Simulation summary

Within HSE06 hybrid DFT, Ba11As4Se5 [C2] is found to have a calculated Eg^dir of 1.82 eV and a calculated band gap including spin-orbit coupling of 1.78 eV.
Within r2SCAN meta-GGA, Sr5Ga2Ge [I4/mcm] (remark: the magnetic order is undecided) is found to have a net magnetic moment μ of 0.18 μB/atom.
Within r2SCAN+U+rVV10, CaCu4O5 (201) [Pmmn] is found to have a surface energy of 1.03 J m-2.
Mo2SiS6 [Aem2] was studied in r2SCAN+rVV10, where its ΔEf equals -0.88 eV per atom.
Within r2SCAN meta-GGA, Au2Zr6Ti3N8 [P6_3/mmc] is found to have a cell volume per atom of 12.5 A^3/atom.
Within r2SCAN meta-GGA, PdAu (112) [I4_1/amd] is found to have a surface energy of 1.25 J m-2.
ScZr2Co4Ge2Si2 [Immm] was studied in r2SCAN meta-GGA, where its K0 equals 146 GPa.
Within HSE06 hybrid DFT, Ba3AgRu2O9 [P6_3/mmc] is found to have a calculated E_gap of 0.00 eV.
Within r2SCAN+rVV10, Mg5Bi2Te2 [P-3m1] is found to have a shear modulus of 12 GPa and a Young's modulus of elasticity of 32 GPa.
CsScTe2 [P-3m1] was studied in r2SCAN+rVV10, where its calculated Eg^dir equals 1.29 eV.
GdSc3S6 [P2_1/m] was studied in HSE06 hybrid DFT, where its calculated Eg^dir equals 1.43 eV.
Ba4IrO7 [Pc] was studied in r2SCAN meta-GGA, where its K0 equals 80 GPa.
Cd2RuCl6 [C2/m] was studied in r2SCAN+rVV10, where its ΔEf equals -1.16 eV per atom.
Within r2SCAN meta-GGA, HfZr3Ti5 [P-6m2] is found to have a shear modulus of 53 GPa and a Young's modulus of elasticity of 134 GPa.
Within r2SCAN+rVV10, CaPb2Y7Bi6Te24 [R3m] is found to have a cell volume per atom of 34.7 A^3/atom.
SrZr4C3N2 (0001) [R-3m] was studied in r2SCAN meta-GGA, where its work function φ equals 2.71 eV.
Within r2SCAN meta-GGA, Sc7HfV7O28(CO4) [Fmm2] is found to have a net magnetic moment μ of 0.00 μB/atom.
Within r2SCAN meta-GGA, Mg3Si2 [P4/mbm] is found to have a density of 2.25 g/cm^3, a formation energy ΔEcp relative to the most competing phases of 125 meV/atom, a crystal binding energy relative to isolated atoms of 2.95 eV per atom and a total density of states (TDOS) at EF of 0.23 per eV per atom.
Within r2SCANh, CuZn10GaS12 [P31m] is found to have a net magnetic moment μ of 0.00 μB/atom.
Cs2Na10Pt13Cu10 [C2/m] was studied in r2SCAN meta-GGA, where its shear modulus equals 24 GPa and its Young's modulus of elasticity equals 57 GPa.
ordered Ba0.5Ca0.5Te [R-3m] was studied in r2SCAN+rVV10, where its ΔEf equals -2.00 eV per atom.
Y12NbCo35B24 [Cmmm] was studied in r2SCAN meta-GGA, where its ΔEf equals -0.38 eV per atom.
Within DD-r2SCANH, BeSiB2P4 [I-4] is found to have a calculated E_gap of 1.74 eV.
LiGe3P3 [P4/m] was studied in r2SCAN+rVV10, where its density equals 3.32 g/cm^3, its formation energy ΔEcp relative to the most competing phases equals 55 meV/atom and its crystal binding energy relative to isolated atoms equals 3.65 eV per atom.
Within r2SCAN+rVV10, Sr2CdAs2 [Cmc21] is found to have a calculated Eg^dir of 0.84 eV.
Within r2SCAN meta-GGA, K2ZnZrSeS3 [Cm] is found to have a cell volume per atom of 24.3 A^3/atom.
Within r2SCAN meta-GGA, CaRu2O6 [P-31m] is found to have an O2 release energy of 1.66 eV per molecule and a first-stage gravimetric O2 release capacity of 2.4 %.
Sn2P2Se6 [R-3] was studied in r2SCAN meta-GGA, where its cell volume per atom equals 28.9 A^3/atom. In the lab, Sn2P2Se6 (P21/c) shows a volume of 25.23 Å³/atom (diffraction).
CsSn2Br5 (114) [I4/mcm] was studied in r2SCAN+rVV10, where its surface energy equals 0.21 J m-2.
Within HSE06 hybrid DFT, NaZn2Ta2F15 [R-3c] is found to have a calculated Eg^dir of 6.35 eV and a calculated band gap including spin-orbit coupling of 6.20 eV.
Within DFT (PBEsol), CeAl4 [I4/mmm] (remark: the magnetic order is undecided) is found to have a net magnetic moment μ of 0.00 μB/atom.
Within B3LYP, NdCu16Zn7AlGe7S32 [Cm] is found to have a cell volume per atom of 20.2 A^3/atom.